DFT results

| Compound | Space group | System | experimental value | Theory | Result |
|---|---|---|---|---|---|
| Ba3P2O8 | R-3m | - | a = 5.589, c = 20.961 Å (diffraction) | DFT-HSE06 | lattice constant a 5.623 Å; lattice constant c 21.08 Å |
| Ti3Co2Ga3 | P31m | - | - | DFT-r2SCAN | lattice constant a 6.639 Å; lattice constant c 2.967 Å |
| lanthanum iron garnet (La3Fe5O12) | - | - | - | DFT-r2SCAN | lattice constant a 12.79 Å |
| Zr4Ru | I4/m | - | - | DFT-r2SCAN | lattice constant a 7.910 Å; lattice constant c 3.312 Å; density 7.469 g/cm³; mean distance to the nearest neighbour 2.823 Å; shortest distance between two atoms 2.823 Å |
| CuLi4 | I4/m | - | - | DFT-r2SCAN | lattice constant a 6.251 Å; lattice constant c 4.078 Å; density 1.903 g/cm³; mean distance to the nearest neighbour 2.734 Å; mean distance from Cu to its 12 nearest neighbours 2.797 Å |
| Ta6PtSn | Pm-3 | - | - | DFT-r2SCAN | lattice constant a 5.235 Å |
| diniobium carbide (Nb2C) | P-3m1 | Al atom occupying a Nb lattice site, 1 in 18 | - | DFT-r2SCAN | lattice constant a 3.127 Å; lattice constant c 4.965 Å; mean distance from the doped site to its 3 nearest neighbours 2.250 Å; change in volume per atom -0.706 % |
| Ba2P7I | P2_1/m | - | - | DFT-r2SCAN | lattice constant a 6.429 Å; lattice constant b 7.011 Å; lattice constant c 12.17 Å |
| La2Cu3AuAs4 | C222 | Sb atom occupying an As lattice site (site 3 of 3), 1 in 12 | - | DFT-PBEsol | lattice constant a 6.225 Å; lattice constant b 6.253 Å; lattice constant c 9.727 Å; mean distance from the doped site to its 5 nearest neighbours 2.694 Å; change in volume per atom 1.508 % |
| FeIr3Ga2 | P4/mmm | - | - | DFT-PBEsol | lattice constant a 2.993 Å; lattice constant c 9.046 Å; density 15.82 g/cm³; mean distance to the nearest neighbour 2.587 Å; shortest distance between two atoms 2.576 Å |
| Mg2Ga | P6_3/mmc | - | Mg2Ga (P-62c): density = 3.25 g/cm³ (single crystal, X-ray density) | DFT-r2SCAN | lattice constant a 3.133 Å; lattice constant c 14.30 Å; density 3.231 g/cm³; mean distance to the nearest neighbour 2.908 Å; shortest distance between two atoms 2.908 Å |
| rhombohedral BaTiO3 | R3m | Rb substituting for Ba, 1 in 9 | - | DFT-r2SCAN | lattice constant a 5.681 Å; lattice constant c 6.991 Å; mean distance from the doped site to its 12 nearest neighbours 2.886 Å; change in volume per atom 0.005 % |
| VFe4Al3 | P4/mmm | - | - | DFT-r2SCAN | lattice constant a 2.838 Å; lattice constant c 11.46 Å |
| Th2S3-type Ti2O3 | Pnma | - | a = 7.824, b = 2.85, c = 8.121 Å (powder, synchrotron X-ray diffraction, on the paper's own axes) | DFT-r2SCAN | lattice constant a 7.814 Å; lattice constant b 2.832 Å; lattice constant c 8.133 Å |
| La4RuCu3 | Pmm2 | Zn atom occupying a Cu lattice site (next to 7 La and 2 Ru), 1 in 12 | - | DFT-r2SCAN | lattice constant a 4.063 Å; lattice constant b 4.668 Å; lattice constant c 10.48 Å; mean distance from the doped site to its 9 nearest neighbours 3.055 Å; change in volume per atom 0.590 % |
| Sn2Si5C6Ge | R3m | - | - | DFT-r2SCAN | lattice constant a 3.298 Å; lattice constant c 58.59 Å |
| BaSbSe2F | P2_1/c | Na atom occupying a Ba lattice site, 1 in 8 | - | r2SCAN+D3(BJ) | lattice constant a 14.33 Å; lattice constant b 6.200 Å; lattice constant c 6.134 Å; mean distance from the doped site to its 4 nearest neighbours 2.403 Å; change in volume per atom -1.452 % |
| CdGa2SnO6 | C2/c | - | - | DFT-r2SCAN | lattice constant a 10.79 Å; lattice constant b 9.237 Å; lattice constant c 5.974 Å |
| In2GeGa2Te5 | Cm | Al substituting for Ga (site 2 of 2), 1 in 6 | - | DFT-r2SCAN | lattice constant a 7.426 Å; lattice constant b 4.278 Å; lattice constant c 17.69 Å; mean distance from the doped site to its 6 nearest neighbours 2.906 Å; change in volume per atom -0.447 % |
| LaOs2B2 | Fddd | P atom occupying a B lattice site, 1 in 12 | - | DFT-r2SCAN | lattice constant a 6.552 Å; lattice constant b 9.254 Å; lattice constant c 10.34 Å; mean distance from the doped site to its 4 nearest neighbours 2.241 Å; change in volume per atom 1.863 % |
| orthorhombic-I ZrO2 | Pbca | - | a = 10.086, b = 5.261, c = 5.091 Å (powder, time-of-flight neutron diffraction, on the paper's own axes); ZrO2 (baddeleyite, P21/c): density = 5.89 g/cm³ (specific gravity) | DFT-HSE06 | lattice constant a 5.084 Å; lattice constant b 10.07 Å; lattice constant c 5.248 Å; density 6.093 g/cm³; mean distance to the nearest neighbour 2.082 Å; shortest distance between two atoms 2.047 Å |
| PtSbS | P2_13 | Te atom occupying a S lattice site, 1 in 8 | - | DFT-r2SCAN | lattice constant a 6.295 Å; mean distance from the doped site to its 4 nearest neighbours 2.700 Å; change in volume per atom 2.539 % |
| Ti4CoGe3 | I4/mcm | - | - | DFT-r2SCAN | lattice constant a 9.763 Å; lattice constant c 4.985 Å; density 6.546 g/cm³; mean distance to the nearest neighbour 2.518 Å; shortest distance between two atoms 2.418 Å |
| HfCrSi | Pnma | Y substituting for Hf, 1 in 8 | - | DFT-r2SCAN | lattice constant a 6.730 Å; lattice constant b 3.457 Å; lattice constant c 7.881 Å; mean distance from the doped site to its 5 nearest neighbours 2.751 Å; change in volume per atom 2.028 % |
| ZnTiSiO5 | Cc | Cd atom occupying a Zn lattice site, 1 in 4 | - | DFT-HSE06 | lattice constant a 7.033 Å; lattice constant b 8.208 Å; lattice constant c 7.249 Å; mean distance from the doped site to its 4 nearest neighbours 2.257 Å; change in volume per atom 0.204 % |
| V3W4C2N5 | P3m1 | - | - | DFT-r2SCAN | lattice constant a 2.841 Å; lattice constant c 19.25 Å |
| La8GeSe7 | I4/mmm | - | - | DFT-r2SCAN | lattice constant a 8.673 Å; lattice constant c 12.28 Å |
| Cd2Zn4SSe5 | Cm | - | - | DFT-r2SCAN | lattice constant a 13.52 Å; lattice constant b 4.070 Å; lattice constant c 11.62 Å |
| Rh6Al2B | Fm-3m | Cd atom occupying an Al lattice site, 1 in 8 | - | DFT-r2SCAN | lattice constant a 7.831 Å; mean distance from the doped site to its 12 nearest neighbours 2.840 Å; change in volume per atom 0.987 % |
| ZrTi2GeO8 | Cm | - | - | DFT-r2SCAN | lattice constant a 10.64 Å; lattice constant b 3.809 Å; lattice constant c 7.576 Å |
| AlAsSe3 | C2/m | I atom occupying a Se lattice site (next to 2 Al and 1 As), 1 in 18 | - | r2SCAN+D3(BJ) | lattice constant a 16.96 Å; lattice constant b 3.538 Å; lattice constant c 10.47 Å; mean distance from the doped site to its 3 nearest neighbours 3.023 Å; change in volume per atom 4.231 % |
| CaMg5As4 | P-3m1 | - | - | DFT-HSE06 | lattice constant a 4.311 Å; lattice constant c 13.84 Å; density 3.440 g/cm³; mean distance to the nearest neighbour 2.700 Å; shortest distance between two atoms 2.624 Å |